* InLi<sub>3</sub> (I4/mmm), (100) surface, slab thickness = 4.2 Å: DFT-PBE surface energy 0.6 J m-2
* B<sub>5</sub>P<sub>3</sub>As<sub>2</sub> (Imm2), Se<sub>P</sub> center (site 2 of 2), site fraction 1/9: PET-MAD-S 1.6 (machine-learned potential) energy of substitution 1.1 eV
* ordered CuIn<sub>0.5</sub>Ga<sub>0.5</sub>O<sub>2</sub> (P-3m1), Pb<sub>Ga</sub> center, site fraction 1/4: DFT-PBE energy of substitution 2.4 eV
* HfSnSi<sub>2</sub>O<sub>8</sub> (Imm2): SevenNet-l3i5 (machine-learned potential) formation energy -2.5 eV atom⁻¹
* GaSBr (Pmmn), isolated sheet, 1L: PBE0@PBE valence band maximum below the vacuum level 7.3 eV
* Al<sub>2</sub>GaB<sub>5</sub>N<sub>8</sub> (Pm): PET-OMAD-S (machine-learned potential) compression modulus 273 GPa
* Pb2TiSnO6 (Pmm2), neutral O vacancy (site 1 of 5), 30-atom cell, from the pure elements: PW91 (remark: doubtful: it includes the strain energy of another functional's geometry) formation energy 4.6 eV
* Sn<sub>2</sub>Hf<sub>3</sub>Ca<sub>3</sub>C<sub>2</sub> (P-4m2), Ta<sub>Hf</sub> center (site 1 of 2), 16.7% Ta doping: DFT-r2SCAN a-axis lattice constant 4.677 Å, c-axis lattice parameter 9.362 Å, change in cell volume per atom -0.869 %
* MoNbS<sub>4</sub> (Cm), isolated sheet, 1L: DFT-r2SCAN (remark: doubtful: it includes the strain energy of another functional's geometry) formation energy -1.1 eV atom⁻¹
* WSSe (Cm), isolated sheet, 1L: HSE06@PBE computed E<sub>g</sub>^dir 2.204 eV; vs measured: WSSe (alloy, P63/mmc): optical gap = 1.77 eV (1 layer, micro-photoluminescence peak)
* ordered AlP<sub>0.5</sub>As<sub>0.25</sub>Sb<sub>0.25</sub> (R3m): r2SCAN+rVV10 formation energy -0.5 eV atom⁻¹
* CuBiOTe (P4/nmm): DFT-PBEsol DOS within ~0.4 eV of E<sub>F</sub> 0.125 states/eV per atom
* calcite-type CrBO<sub>3</sub>: DFT-PBEsol computed widest DOS gap near the Fermi level E<sub>F</sub> 1.324 eV, computed HOMO-LUMO gap 1.324 eV
* ordered ScTa<sub>0.5</sub>Nb<sub>0.5</sub>O<sub>4</sub> (Cm): DFT-PBE (remark: doubtful: the cell and its end members may not have kept one structure) mixing energy relative to ScTaO<sub>4</sub> and ScNbO<sub>4</sub> in the Cmc21 structure 1.410 meV/atom
* rock-salt HfC (Fm-3m), B<sub>C</sub> center, site fraction 1/16: DFT-PBE a-axis lattice constant 4.657 Å, average bond length at the dopant site (6 nearest neighbors) 2.362 Å, change in cell volume per atom 0.641 %
* AgIn (C2/m), (100) surface, 12.0 Å film: WC E<sub>vac</sub> − E<sub>F</sub> 4.2 eV
* AlTaTiC (P-3m1), (10-10) surface, slab thickness = 13.3 Å: DFT-PBE surface energy 2.8 J m-2
* η-AuSn4 (Ccce), (001) surface, 6.6 Å film: r2SCAN+rVV10 E<sub>vac</sub> − E<sub>F</sub> 4.2 eV
* Ga (Cmce), (010) surface, slab thickness = 11.5 Å: DFT-PBEsol E<sub>vac</sub> − E<sub>F</sub> 4.5 eV; vs measured: Ga (Cmce): work function = 4.2 eV
* CdO, thin film exposing the (001) face, thickness ~7 Å, Mg replacing the outermost Cd atoms: DFT-PBE valence band maximum below the vacuum level 4.7 eV
* Ga2Al3P4As (R3m), (11-20) surface, 5.8 Å film: r2SCAN+rVV10 valence band maximum below the vacuum level 5.7 eV
* Cu<sub>3</sub>Li (I4/mmm), (100) surface, slab thickness = 9.1 Å: DFT-PBE surface energy 1.1 J m-2
* ordered Bi<sub>4</sub>Te<sub>2.5</sub>Se<sub>0.5</sub> (P2/m): DFT-HSE06 (remark: doubtful: it includes the strain energy of another functional's geometry) mixing energy relative to Bi<sub>4</sub>Te<sub>3</sub> and Bi<sub>4</sub>Se<sub>3</sub> in the R-3m structure -3.883 meV/atom
* ordered W<sub>0.5</sub>Mo<sub>0.5</sub>SSe (Pm), isolated sheet, 1L: DFT-PBE electron affinity 3.9 eV